{"formula": "zirconium triselenide", "sg": "P21/m", "case": "after r2SCAN+rVV10 structural relaxation", "xc": "G0W0@HSE06", "calculated minimum direct energy gap [eV]": 1.69}
{"formula": "BiTl2P2S7", "sg": "C2/c", "xc": "PBE0", "calculated minimum direct energy gap [eV]": 3.71}
{"formula": "hexagonal lanthanum tribromide", "case": "after r2SCAN+rVV10 structural relaxation", "xc": "r2SCANh", "calculated minimum direct energy gap [eV]": 4.57, "experiment": "band gap 5.9 eV"}
{"formula": "ScSI", "sg": "Pmmn", "xc": "DFT-HSE06", "calculated minimum direct energy gap [eV]": 2.91}
{"formula": "zinc indium telluride", "sg": "I-4", "xc": "DFT-PBE", "calculated minimum direct energy gap [eV]": 0.83, "experiment": "smallest direct gap 1.87 eV (reflectivity)"}
{"formula": "Cu2Cs3I5", "sg": "Pnma", "xc": "DFT-HSE06", "calculated minimum direct energy gap [eV]": 3.71, "experiment": "band gap 3.8 eV (single crystal)"}
{"formula": "TiS3", "sg": "P21/m", "case": "on the r2SCAN+rVV10 structure", "xc": "PBE0", "calculated minimum direct energy gap [eV]": 1.80, "experiment": "band gap 0.9 eV (77 K, photocurrent spectroscopy)"}
{"formula": "CsSmGeSe4", "sg": "P212121", "xc": "PBE0", "remark": "4f levels left out", "calculated minimum direct energy gap [eV]": 3.33, "experiment": "band gap 2.2 eV (orthorhombic)"}
{"formula": "Sr2V3O18Se5", "sg": "Pnma", "case": "cell and ions relaxed in r2SCAN+U", "xc": "CAM-B3LYP", "calculated minimum direct energy gap [eV]": 7.48}
{"formula": "Pb2Nb2O3(SeO3)4", "sg": "C2/c", "xc": "DFT (LDA)", "calculated minimum direct energy gap [eV]": 2.41}
{"formula": "6H-perovskite MgBa3Sb2O9", "xc": "HSEsol", "calculated minimum direct energy gap [eV]": 5.10}
{"formula": "orthorhombic Sb2Se3", "sg": "Pnma", "xc": "HSEsol", "calculated minimum direct energy gap [eV]": 1.40, "experiment": "smallest direct gap 1.17 eV (orthorhombic, 298 K)"}